Crystal; Symmetry; Method; Remark; Formation energy [eV atom⁻¹]; experimental value
ZrTi2Ni3Si3; P3m1; LDA; doubtful: it includes the strain energy of another functional's geometry; -0.85; -
Y₂ScZrP₄; P2/m, No. 10; HSE06; doubtful: it includes the strain energy of another functional's geometry; -1.75; -
La₂PdSi; Amm2, No. 38; PBEsol; -; -0.75; -
Rb2MnSnS4; I-42m; MACE-MPA-0 (machine-learned potential); -; -0.82; -
IrBiTe; P2₁3, No. 198; r2SCAN; -; -0.30; -
W4MoC5; P-6m2; PBEsol; -; -0.24; -
VPd₃Se₄; P4̄3m, No. 215; vdW-DF-cx; -; -0.33; -
MoAl₂Cu; P4/mmm, No. 123; HSE06; doubtful: it includes the strain energy of another functional's geometry; -0.09; -
ordered Ga₀.₂Al₀.₈P; I4̄m2, No. 119; SCAN; doubtful: it includes the strain energy of another functional's geometry; -0.69; -
Ac4N2SeO2; C2/m; TM; -; -2.08; -
Fe₂Co; Fd3̄m, No. 227; r2SCAN; doubtful; 0.23; -
Lu₄S₂TeSeH₄; C2/m, No. 12; SCAN; doubtful: it includes the strain energy of another functional's geometry; -1.45; -
CsMgTlF₄; I4mm, No. 107; r²SCAN+D3(BJ); -; -3.07; -
ordered SnS₁.₅Te₀.₅; Pmn2₁, No. 31; OFR2; doubtful: it includes the strain energy of another functional's geometry; -0.34; -
CsGeSe₃; P1̄, No. 2; PBEsol; -; -0.63; -
Pd₃Pt₃Ag₂; P2/m, No. 10; HSE06; -; -0.05; -
TiV3CN3; Pm-3m; PBEsol; -; -1.20; -
Nb₆Mn₄CoPd; I4/mmm, No. 139; r2SCAN; -; 0.05; -
ZrPdIn; P6₃/mmc, No. 194; PBEsol; -; -0.63; -
V2Ir3Ga; P4/mmm; HSE06; doubtful: it includes the strain energy of another functional's geometry; -0.61; -
PbMnF₆; R3̄, No. 148; BEEF-vdW; doubtful: it includes the strain energy of another functional's geometry; -2.51; -
Nb₃Co₂Mg₃; P6̄2m, No. 189; PET-OMat-S (machine-learned potential); -; 0.08; -
D019 Ni₃Sn; -; r²SCAN+rVV10; -; -0.15; formation enthalpy = -93.8 kJ/mol
Zr6RhNi; Pm-3; r2SCAN; -; -0.19; -